Computed values

2H-WSe2 / DD-RSH-CAM / computed VBM–CBM gap 1.45 eV [measured: band gap 1.2 eV (layer-type)]
MgTe (Fm-3m), at 1 GPa / MN12-SX / computed VBM–CBM gap 1.70 eV [measured: MgTe (F-43m) at ambient pressure: band gap 3.5 eV (quoted in the Experimental column of Table 1)]
CdHgZnSe3 (Cm) / rVV10 / computed VBM–CBM gap 0.00 eV
NbV5 (P-3m1) / HSE06 / computed VBM–CBM gap 0.00 eV